Simulation summary

1. ReOs3Ir2O12 in P2/m: PBEsol density 11.61 g/cm³, states at Fermi level 0.39 per eV per atom
2. CsAgP2S6 in C2: HSE06 calculated least direct gap 3.23 eV
3. Co2Cs5F12 in P4/m: r2SCAN+U (remark: the magnetic order is undecided) largest atomic moment 3.14 μB, magnetisation 0.15 T, lead of parallel spins over the best other order 0.0 meV per magnetic atom
4. CoMgLa2O6 in R-3, double counting: following, kelvin: 600: PBEsol+DMFT at 600 K, paramagnetic gap of the paramagnet by DMFT 0.7 eV, paramagnet's largest lasting local moment along one axis by DMFT 1.0 μB, largest instantaneous local moment along one axis by DMFT 1.53 μB
5. C-type AlP3O9 in Cc: DD-r2SCANH excess of the least direct gap over the band gap by DD-r2SCANH 0.01 eV
6. PdCa2Li in Fm-3m: PBE calculated band gap 0.00 eV
7. Ga2Ru3La in P6/mmm: r²SCAN energy of formation -0.37 eV/atom
8. KAlS2O8 in P-3: r2SCAN+rVV10 calculated band gap 6.95 eV
9. Na3SbO4 in P2/c, spin-unpolarized: PBE calculated least direct gap 2.16 eV
10. CrGe in P2_13: r²SCAN energy of formation 0.06 eV/atom
11. Ni2MoTiB2 in Pmn2_1: r²SCAN volume 10.2 Å³/atom
12. D0a Ni3Nb: the RPA on formation and cohesion (on PBEsol's orbitals) formation energy by the RPA -0.27 eV per atom; vs expt.: formation enthalpy -0.33 eV per atom (give or take 0.049, by calorimetry)
13. BiIrSe in Pca21: r²SCAN net moment 0.00 μB/atom
14. CsB2F7 in C2: PBE calculated band gap 7.56 eV
15. Fe2V in I4/mmm: r²SCAN density 7.33 g/cm³, energy above competing phases -27 meV/atom, cohesive energy 4.79 eV/atom, states at Fermi level 0.41 per eV per atom
16. Rb3Sb7 in R3: r2SCAN+rVV10 volume 47.9 Å³/atom